First-principles data

Within r²SCAN, the (0001) surface plane of SnGa3NaP4 in P3m1, trigonal (remark: may be polar) is found to have a specific surface energy of 0.62 J m⁻².

Within PBE0, of the electrons alone, at long wavelengths, Ca2Ti3O8 in C2/m is found to have a birefringence of 0.273 and a RI of 2.013.

Ta2As in P4/nmm, tetragonal was studied in r2SCAN+rVV10, where its theoretical band gap Eg equals 0.00 eV.

Within r²SCAN, ScSi3C3 in C2/m, monoclinic is found to have an enthalpy of formation of -0.26 eV atom⁻¹.

Within r²SCAN, W2Tc5Ge2 in I4mm is found to have a crystal density of 12.72 g/cm^3, a decomposition energy (negative if stable) of 60 meV/atom, an energy of cohesion of 6.14 eV atom⁻¹ and an electronic density of states at the Fermi level N(EF) of 0.72 per eV per atom.

Within HSE06, on the structure from r2SCAN, Fe3GdO6 in Pnma, orthorhombic is found to have a HSE06 electronic dielectric constant of 5.30.

ScSI in Pmmn, orthorhombic (temperature: 300) was studied in Boltzmann equation in PET-MAD, on a structure that the potential relaxed and DFT didn't, where its fractional contribution of the wave-like channel to κph at T = 300 K from the BTE using a machine-learning potential (MLP) equals 2.00 %, its four-phonon scattering rate normalized to the total rate for heat-carrying phonons at 300 K (BTE with MLP force constants) equals 13.0 %, its MLIP-BTE mean free path Λ50 at 50% thermal conductivity accumulation at 300 K equals 22.3 nm, its κ_lat (a axis, 300 K, MLIP-BTE) equals 8.51 W/mK, its lattice thermal conductivity κb at 300 K from BTE calculations with an ML potential equals 5.05 W/mK and its κL along c at 300 K (MLIP-BTE) equals 0.24 W/mK.

orthorhombic CuTe was studied in optB86b-vdW, where its volume per atom equals 22.6 Å^3/atom. In the lab, it shows a volume of 22.45 Å³/atom (diffraction).

Within r²SCAN, the (131) surface plane of Zr3HfMg2N6 in C2/m, monoclinic is found to have a work function of 2.22 eV.

Within HSE06 with spin-orbit coupling, SiTe2 in I-42d is found to have a difference between the direct and fundamental band gaps (HSE06+SOC) of 0.59 eV and a SOC-induced band gap narrowing (HSE06) of 0.20 eV.

Within linear response in r2SCAN, orthorhombic Mo2C (spin-orbit: if heavy) is found to have a λe-ph of 0.69. When it is measured, the electron–phonon coupling constant is 0.51 (polycrystal, by McMillan's formula, inverted McMillan formula).

LiSrAlSb2 in P3m1 was studied in r²SCAN, where its modulus of rigidity equals 26 GPa and its Young's modulus E equals 65 GPa.

Within strained cells' stresses (r2SCAN+rVV10), Sn2TeSe in Pmc21 (temperature: 900, bands: hse06, carriers: electrons, doping: 19) is found to have a longitudinal (P-wave) modulus fed into AMSET of 52 GPa.

TaCs3Te4 in Pnma, orthorhombic was studied in r2SCAN+rVV10, where its volume per atom equals 45.8 Å^3/atom.

Within r²SCAN, Sb2Si2O7 in Fdd2, orthorhombic is found to have an enthalpy of formation of -2.25 eV atom⁻¹.

Within r2SCAN+rVV10, the (210) surface plane of SnHfS3 in P21/c, monoclinic is found to have a specific surface energy of 0.40 J m⁻².

Within r²SCAN, Be11Co2 in I-43m, cubic is found to have a bulk elastic modulus of 140 GPa.

Within rev-vdW-DF2, InSiSe3 in R-3, rhombohedral is found to have a magnetic moment per atom of 0.00 μB/atom.

Within Boltzmann equation in PET-MAD, on a structure that the potential relaxed and DFT didn't, Ga4CdON4 in Cmc21, orthorhombic (temperature: 300) is found to have a directionally averaged lattice contribution to the thermal conductivity at 300 K (MLFF + BTE) of 31.13 W/mK, a κL,avg (300 K, isotopically pure, BTE, MLIP) of 34.52 W/mK, a mean relative phonon linewidth at 300 K (BTE, machine-learning potential) of 0.48 %, a fractional contribution of the wave-like channel to κph at T = 300 K from the BTE using a machine-learning potential (MLP) of 0.71 %, a four-phonon scattering rate normalized to the total rate for heat-carrying phonons at 300 K (BTE with MLP force constants) of 5.3 % and a MLIP-BTE mean free path Λ50 at 50% thermal conductivity accumulation at 300 K of 60.6 nm.

Rb2KBi3O9 in P4/mmm was studied in r²SCAN, where its magnetic moment per atom equals 0.00 μB/atom.

Within r2SCAN+rVV10, BeSrI4 in I41/amd, tetragonal is found to have a volume per atom of 39.1 Å^3/atom.

Within HSE06, In3AlS6 in R3 is found to have a theoretical minimum vertical gap between the valence and conduction bands of 2.07 eV.

Within r2SCAN+rVV10, Sn3BiTe2 in P-3m1, trigonal is found to have a photon-energy span of the hyperbolic band of 0.00 eV, a CIELAB chroma of 3, a CIE L* of 84, an a* of 1, a CIE 1976 colour parameter b* of 3 and a minimum ħω_p over polarizations of 1.85 eV.

Within r²SCAN, AlCr2Te4 in Fd-3m is found to have a volume per atom of 27.4 Å^3/atom.